strontium selenide (SrSe) (space group Fm-3m, cubic), in the unit cell of SrS
functional: GW (G0W0@PBE)
theoretical minimum direct band gap: 3.942 eV
lab value: unstrained SrSe (NaCl type, Fm-3m): smallest direct gap 4.47 eV (single crystal, 2 K, direct gap at X point)

InBN2 (space group P3m1, trigonal)
functional: MACE-MPA-0 (machine-learned potential)
formation enthalpy: 0.1 eV atom⁻¹

Pb5C4Ge (space group R3m, rhombohedral)
functional: rev-vdW-DF2
crystallographic density D_x: 8.978 g/cm³
⟨d_NN⟩: 2.356 Å
lattice parameter a: 3.862 Å
c lattice constant: 49.69 Å
average first-shell bond length around the Pb site: 2.341 Å

Hf4CN3 (space group Cmmm), +2% biaxial strain in the (100) plane
functional: PET-OMAD-S (machine-learned potential)
atomic volume: 12 Å³ per atom

W2Mo2Ge3Si5 (space group Pm, monoclinic)
functional: MACE-MPA-0 (machine-learned potential)
isotropic shear modulus μ (Hill approximation): 165.1 GPa
isotropic Young's modulus in the Voigt–Reuss–Hill (VRH) scheme: 398.5 GPa

Zn2NCl (space group P3m1), +1% biaxial strain in the (0001) plane
functional: DFT (LDA)
atomic volume: 16 Å³ per atom

NiAl intermetallic (space group R-3m, rhombohedral)
functional: EAM (force field)
remark: doubtful: it relaxed to a cell whose proportions differ from the given one's by over 8%
atomic volume: 14 Å³ per atom
lab value: NiAl (Pm-3m): volume 11.96 Å³/atom (diffraction)

In2Al4PAs5 (space group Cm, monoclinic)
functional: DFT-PBEsol
electron effective mass: 0.10 m0

NaLuO2 (space group R-3m)
functional: HSE06@PBE
theoretical band gap E_g: 5.6 eV

sodium lithium sulfide (Na3LiS4) (space group P-6m2, hexagonal), -2% strain applied along the [0001] axis
functional: GW (G0W0@PBE)
theoretical minimum direct band gap: 2.898 eV

HgZn3S2Se2 (space group P3m1)
functional: PET-OMAD-S (machine-learned potential)
C44: 22.83 GPa

calcium aluminum hafnium oxide (CaAl2HfO6) (space group Imm2, orthorhombic)
functional: DFT-PBE
atomic volume: 10 Å³ per atom

MnCoNi2 intermetallic (space group Pmmm, orthorhombic), [001] axis strained by -4.5%, remaining dimensions unchanged
functional: DFT-PBE
net magnetic moment μ: 0.0 Bohr magnetons per atom

Ge3S2Te3Se, 2D form, in the unit cell of Sn3S2Te3Se
functional: DFT (LDA)
remark: doubtful
density of states within about 0.2 eV of the Fermi energy: 0.280 states/eV per atom

Sc2SeTe2, 2D form, uniaxial strain of +1% in the sheet plane, transverse to the shortest primitive vector
functional: DFT-r2SCAN
theoretical band gap E_g: 1.0 eV

InGaNSb (space group Pmm2, orthorhombic)
functional: rSCAN
remark: doubtful: it includes the strain energy of another functional's geometry
formation enthalpy: 0.0 eV atom⁻¹

aluminum vanadium oxide (AlVO4) (space group Cmmm, orthorhombic)
functional: PW91
atomic volume: 10 Å³ per atom

Ti3NbCo8 intermetallic (space group P-4m2, tetragonal), +1% strain applied along the [110] axis
functional: PET-OMat-S (machine-learned potential)
atomic volume: 12 Å³ per atom

IrPtGa6 intermetallic (space group P-6m2, hexagonal), P = 4 GPa
functional: DFT (LDA)
theoretical band gap E_g: 0.0 eV

RuO2 (space group P42/mnm)
functional: DFT-PBE
remark: doubtful: it includes the strain energy of another functional's geometry
formation enthalpy: -1.0 eV atom⁻¹
lab value: formation enthalpy -305 kJ/mol (tetragonal, 298 K)

barium strontium hafnium oxide (BaSrHf2O6) (space group P4/mmm, tetragonal)
functional: DFT-r2SCAN
atomic volume: 14 Å³ per atom

tungsten oxide (WO3) (space group Pbca, orthorhombic)
functional: DFT-PBE
formation enthalpy: -2.2 eV atom⁻¹
lab value: WO3 (yellow, P21/c): formation enthalpy -200.8 kcal/mol (298 K)

α-NaAlO2
functional: LDA+U
atomic volume: 9 Å³ per atom

SiGe (space group P-6m2, hexagonal), (10-10) biaxial strain, ε = -1%
functional: HSE06@PBE
theoretical minimum direct band gap: 0.991 eV